Computed values

HISS run on cubic CuO (#216), [110] axis strained uniaxially by -1.2% (remark: doubtful: the cells may differ in a second way, such as a distortion that only some of them made, so their differences needn't come from the stated change; without LO-TO splitting) finished: highest-frequency Γ mode without LO–TO splitting = 450 cm-1; vs experiment: unstrained CuO (monoclinic (tenorite), C2/c): highest zone-centre phonon 625 cm⁻¹ (powder, 300 K, Raman spectroscopy)
PBEsol run on cubic AlFeHfIr (#216), lattice parameters set to HfFeIrIn values (remark: doubtful; without LO-TO splitting) finished: highest-frequency Γ mode without LO–TO splitting = 245 cm-1
PET-OMAD-S (machine-learned potential) run on rock-salt ZnO (Fm-3m) (remark: without LO-TO splitting) finished: highest-frequency Γ mode without LO–TO splitting = 249 cm-1; vs experiment: ZnO (P63mc): highest zone-centre phonon 552 cm⁻¹ (the silent B1 mode, at 10 K, by inelastic neutron scattering, on a single crystal)
PBEsol run on K2MnCl5Br (I4mm) (remark: without LO-TO splitting) finished: highest-frequency Γ mode without LO–TO splitting = 346 cm-1
r2SCAN run on Na2TaBiO6 (R3) (remark: without LO-TO splitting) finished: highest-frequency Γ mode without LO–TO splitting = 827 cm-1
r2SCAN run on hexagonal Sc2Te (#186) (remark: without LO-TO splitting) finished: highest-frequency Γ mode without LO–TO splitting = 242 cm-1
PET-OMAD-S (machine-learned potential) run on AgCu5 (P4/mmm), -1.5% uniaxial strain along [110] (remark: without LO-TO splitting) finished: highest-frequency Γ mode without LO–TO splitting = 247 cm-1
MACE-MPA-0 (machine-learned potential) run on orthorhombic AlGa2InSb4 (#38), biaxial ε∥ = -2%, (100) plane (remark: without LO-TO splitting) finished: highest-frequency Γ mode without LO–TO splitting = 293 cm-1
SevenNet-l3i5 (machine-learned potential) run on tetragonal Ba2CrO4 (#139) (remark: without LO-TO splitting) finished: highest-frequency Γ mode without LO–TO splitting = 454 cm-1
HSE06 run on hexagonal BiInO2 (#194) (remark: without LO-TO splitting) finished: highest-frequency Γ mode without LO–TO splitting = 544 cm-1
HSE06 run on tetragonal AgPdY2 (#123), biaxial ε∥ = +1%, (110) plane (remark: without LO-TO splitting) finished: highest-frequency Γ mode without LO–TO splitting = 163 cm-1
r2SCAN run on tetragonal Al4GaP5 (#119) (remark: without LO-TO splitting) finished: highest-frequency Γ mode without LO–TO splitting = 485 cm-1